Pb3Mg2GeV2O12 (I41/acd); r2SCAN+U; bulk modulus K: 111 GPa
trigonal Li₄Y₂Zr₃N₇ (P3̄m1); DFT-r2SCAN; bulk modulus K: 161 GPa
cubic Li₂CdSi (F4̄3m); r2SCAN+rVV10; bulk modulus K: 54 GPa
orthorhombic Re₃CoOs (Cmcm); DFT-r2SCAN; bulk modulus K: 352 GPa
rhombohedral CsSiCl₃ (R3m); r2SCAN+rVV10; bulk modulus K: 13 GPa
rhombohedral Mn₂NH (R3̄m); DFT-r2SCAN; bulk modulus K: 83 GPa
Lu2SnN (P63/mmc); DFT-PBEsol; bulk modulus K: 112 GPa
Chevrel-type NaMo₆S₈; DFT-r2SCAN; bulk modulus K: 46 GPa
monoclinic Na₂Hf₃S₆ (C2/m); DFT-r2SCAN; bulk modulus K: 52 GPa
orthorhombic BaMg₄Ag (Pmma); DFT-r2SCAN; bulk modulus K: 30 GPa
monoclinic YCI (P2₁/c); r2SCAN+D4; bulk modulus K: 28 GPa; vs expt.: YCI (layered monoclinic C2/m): bulk modulus = 37 GPa (300 K, neutron powder diffraction under pressure)
Ac4IrCTeI (P3m1); DFT-r2SCAN; bulk modulus K: 46 GPa